DFT results

Calculations on Tl2SnAs2Se6 (P-3) with HSE06 yield a calculated minimum vertical gap between the valence and conduction bands of 1.37 eV and a bandgap calculated with spin–orbit coupling (SOC) of 1.10 eV. As measured, Tl2SnAs2Se6 (P-3) has a band gap of 1.08 eV (powder, diffuse reflectance).

With HSE06, we obtain for monoclinic Sr2CdWO6 a calculated minimum vertical gap between the valence and conduction bands of 4.76 eV and a bandgap calculated with spin–orbit coupling (SOC) of 4.56 eV.

With HSE06, we obtain for GdNbO4 (C2/c) a calculated minimum vertical gap between the valence and conduction bands of 5.38 eV and a bandgap calculated with spin–orbit coupling (SOC) of 5.24 eV. In experiments on GdNbO4 (C2/c), the band gap is 4.93 eV (monoclinic fergusonite, powder, UV-vis diffuse reflectance) and the optical gap is 4.93 eV (from a fit that allows for excitons, at an unstated temperature, by diffuse reflectance, on a powder).

Calculations on Mg2SeS (R-3m) with r²SCANh yield a calculated minimum vertical gap between the valence and conduction bands of 4.02 eV, a crystallographic density D_x of 3.50 g/cm³ and an energy above the lowest-energy combination of other phases of 19 meV atom⁻¹.